When CaGaSiH (P3m1) (on the lattice of CaGaGeH) is calculated with PET-OMAD-S (machine-learned potential), the lowest optical phonon at the zone centre (negative if imaginary) is 149.5 cm⁻¹. When 4H-PbI2 (P63mc) is calculated with GW (G0W0@PBE), the theoretical smallest direct gap is 3.010 eV. When PbI2 (P63mc) is measured, the band gap is 2.54 eV (nanostructure, 6 nm, 4 K, band-edge exciton photoluminescence peak wavelength). When Ga2Al2SbAs3 (R3m) (ε_biax = +3% in the (11-20) plane) is calculated with PBEsol, the lattice constant a is 8.344 Å, the lattice constant c is 20.66 Å, the density is 4.420 g/cm³, the mean distance to the nearest neighbour is 2.514 Å, the shortest distance from Ga to its first shell of neighbours is 2.498 Å and the longest distance from Ga to its first shell of neighbours is 2.643 Å. We ran PBEsol on Ru2GeSi (Pmn21) (+1% biaxial strain in the (001) plane) and found that its density of states within about 0.2 eV of the Fermi level is 0.697 states/eV per atom, its energy relative to the unstrained cell is 2.854 meV/atom and its mean in-plane stress, positive in tension is 3.472 GPa. We ran PET-MAD-S 1.6+D3(BJ) (machine-learned potential) on Na2SrSnO4 (P-6m2) (uniaxially strained by +1.6% along [0001]) and found that its volume is 16 Å³ per atom. We ran PBE on Mg4ZrSiO8 (C2/m) and found that its mean distance from the Zr site to its 6 nearest neighbours is 2.095 Å. We ran PBE+D3(BJ) on arsenic telluride (As2Te3) (C2/m) and found that its volume is 27 Å³ per atom. In the lab, it shows a volume of 28.25 Å³/atom (diffraction). When CaZn2PAs (P2/m) is calculated with PBEsol, the density of states within about 0.2 eV of the Fermi level is 0.252 states/eV per atom. We ran PBE on MnPtNi2 (P2/m) and found that its density is 11.81 g/cm³, its mean distance to the nearest neighbour is 2.605 Å, its lattice constant a is 4.440 Å, its lattice constant b is 2.727 Å, its lattice constant c is 4.485 Å and its β of the conventional cell is 108.0 °. When WMoSTe3 (P3m1) is calculated with GW (G0W0@PBE), the theoretical band gap is 0.7 eV. When AuCu3-type YTl3 (Pm-3m) is calculated with r²SCAN (remark: doubtful), the mean Fermi velocity is 7.393 10⁵ m/s. When Ti2CN (P-3m1) is calculated with PBE, the volume is 10 Å³ per atom. When HfPtS4 (P2/m) is calculated with PBE, the mean electron effective mass is 0.44 electron masses. When Mg3CrO5 (P4/nmm) is calculated with r²SCAN, the largest spin moment on one atom is 1.880 μB. We ran MACE-MPA-0 (machine-learned potential) on MnZnO2 (P3m1) (uniaxially strained by +1.6% along [1-100]) (remark: not the ground state) and found that its volume is 13 Å³ per atom. When Ni2W3 (Immm) is calculated with PET-OMat-S (machine-learned potential) (remark: without LO-TO splitting), the highest zone-center phonon frequency is 217 cm⁻¹. We ran GFN1-xTB (tight binding) on rhombohedral graphite (carbon) (ε_biax = -1% in the (0001) plane) (remark: without LO-TO splitting) and found that its highest zone-center phonon frequency is 1564 cm⁻¹. In experiments on unstrained C (diamond, Fd-3m), the highest zone-centre phonon is 1332 cm⁻¹ (single crystal, Raman). We ran PET-OMAD-S (machine-learned potential) on ZnAlPS (R3m) and found that its volume is 20 Å³ per atom. When AgAlSeS (I2_12_12_1) is calculated with r²SCAN, the hole mass (harmonic mean over directions) is 1.043 m_e. When Al3PAs2 (Imm2) is calculated with PET-OMat-S (machine-learned potential), the bulk modulus is 72 GPa. When 2H-silicon carbide is calculated with PBE, the theoretical smallest direct gap is 4.231 eV. Experimentally, SiC (3C, F-43m) has a smallest direct gap of 6.0 eV (298 K). We ran LDA on Ba2ScTaO6 (P4/mmm) and found that its shear modulus (Hill average) is 107.7 GPa, its Young's modulus (Hill average) is 267.3 GPa, its elastic constant C11 is 359.7 GPa, its elastic constant C12 is 95.32 GPa and its elastic constant C13 is 88.43 GPa. When Na3V6N11 (P4bm) (+3.6% equibiaxial strain in (100), other strain components zero) is calculated with PBEsol, the hole mass (harmonic mean over directions) is 1.962 m_e, the energy relative to the unstrained cell is 14.18 meV/atom and the mean in-plane stress, positive in tension is 4.506 GPa. When ThZr2O6 (C2/m) (keeping the ThTi2O6 lattice) is calculated with r²SCAN (remark: without LO-TO splitting), the highest zone-center phonon frequency is 807 cm⁻¹. We ran PET-OMat-S (machine-learned potential) on PtCo3GeSi3 (R3) and found that its shear modulus (Hill average) is 67.04 GPa, its Young's modulus (Hill average) is 180.0 GPa, its elastic constant C11 is 281.5 GPa, its elastic constant C12 is 146.6 GPa, its elastic constant C13 is 136.4 GPa and its elastic constant C33 is 314.2 GPa. We ran LDA on Ga4AlP2As3 (R3m) (ε_biax = -0.5% in the (0001) plane) and found that its mean electron effective mass is 0.08 electron masses. We ran PET-MAD-S 1.6 (machine-learned potential) on TlHgCl3 (Pm-3m) and found that its formation energy is -0.9 eV per atom. We ran PBEsol on PtNiSi (F-43m) and found that its formation energy is -0.2 eV per atom. When ε-iron monosilicide is calculated with MACE-MPA-0 (machine-learned potential), the bulk modulus is 186 GPa. Experiment gives FeSi (P213) a bulk modulus of 168 GPa (B20 cubic, 300 K, high-pressure powder XRD). When Zn4SSe2Te (I-4) (uniaxially strained by +1.5% along [100]) is calculated with PBE, the energy relative to the unstrained cell is 0.750 meV/atom and the uniaxial stress, positive in tension is 0.722 GPa. We ran PBEsol+D3(BJ) on Sb4Se2STe3 (Cm) and found that its theoretical band gap is 0.0 eV. We ran MACE-MPA-0 (machine-learned potential) on Mn2Ni2N (Cmmm) and found that its volume is 11 Å³ per atom.